DFT results

* PtPdSe4 [P21/c], at 1.5 GPa: rev-vdW-DF2 lattice constant a 5.888 Å, lattice constant b 5.964 Å, lattice constant c 7.037 Å, density 8.298 g/cm³, mean distance to the nearest neighbour 2.465 Å, shortest distance from Se to its first shell of neighbours 2.453 Å
* ordered WS1.5Te0.5 [Imm2], -1.2% biaxial strain in the (010) plane: PBE+D3(BJ) longest distance from W to its first shell of neighbours 2.716 Å, strain normal to the (010) plane 0.470 %
* NiAs-type CrAs: DFT (LDA) density of states within about 0.2 eV of the Fermi level 0.658 states/eV per atom, spin polarisation near the Fermi level 19.45 %, largest spin moment on one atom 2.273 μB [observed: CrAs (phase not stated): ordered moment = 1.7 μB (for Cr, helimagnetic, ambient pressure, neutron diffraction)]
* Ni11Ge2Se4 [P4mm], -2.4% biaxial strain in the (001) plane: rev-vdW-DF2 lattice constant a 3.515 Å, lattice constant c 18.57 Å, density 8.006 g/cm³, mean distance to the nearest neighbour 2.380 Å, shortest distance from Ni to its first shell of neighbours 2.293 Å, longest distance from Ni to its first shell of neighbours 2.670 Å
* ordered Ta0.2Nb0.8N [Amm2]: PET-MAD-S 1.6 (machine-learned potential) volume 10.9 Å³ per atom
* Bi-I, -0.75% biaxial strain in the (0001) plane: PET-MAD-S 1.6 (machine-learned potential) volume 36.6 Å³ per atom [observed: unstrained Bi (R-3m): volume = 35.38 Å³/atom (diffraction)]
* Zr3Hf3N8 [Imm2]: DFT-PBE shear modulus (Hill average) 89.86 GPa, Young's modulus (Hill average) 235.8 GPa, Poisson's ratio (Hill average) 0.312, longitudinal speed of sound in a polycrystal 6.391 km/s, transverse speed of sound in a polycrystal 3.340 km/s
* LuF3 [P-3m1]: GW (G0W0 from PBE) (remark: doubtful: a single step from semilocal orbitals may not be sound here) calculated smallest direct gap 7.547 eV
* rhombohedral TiBaO3, +1.5% uniaxial strain along [0001]: SevenNet-0 (machine-learned potential) energy relative to the unstrained cell 1.603 meV/atom, uniaxial stress, positive in tension 2.474 GPa
* NiPtFeMn [Pmmm], +1% biaxial strain in the (001) plane: DFT-PBE longest distance from Ni to its first shell of neighbours 2.673 Å, strain normal to the (001) plane -1.256 %
* InAgAu2 [Pmm2], +3.6% shear strain between [001] and [100]: DFT-PBEsol mean distance to the nearest neighbour 2.842 Å, shortest distance from Ag to its first shell of neighbours 2.839 Å, longest distance from Ag to its first shell of neighbours 2.968 Å
* ordered Hf0.75Zr0.25O2 [P-42m]: hybrid DFT (HSE06) calculated smallest direct gap 6.217 eV
* BiSbSeTe2 [Cm]: HSE06@PBE (remark: doubtful: the gap is so narrow that the bands may be crossed or inverted) calculated band gap 0.03 eV
* PbI2, sheet: DFT (r2SCAN) calculated smallest direct gap 3.280 eV
* α-CsSO2F [Pnma], -1% biaxial strain in the (001) plane: PBE0@PBE calculated band gap 7.02 eV
* MoGeC2 [P3m1]: DFT-PBEsol density of states within about 0.2 eV of the Fermi level 0.424 states/eV per atom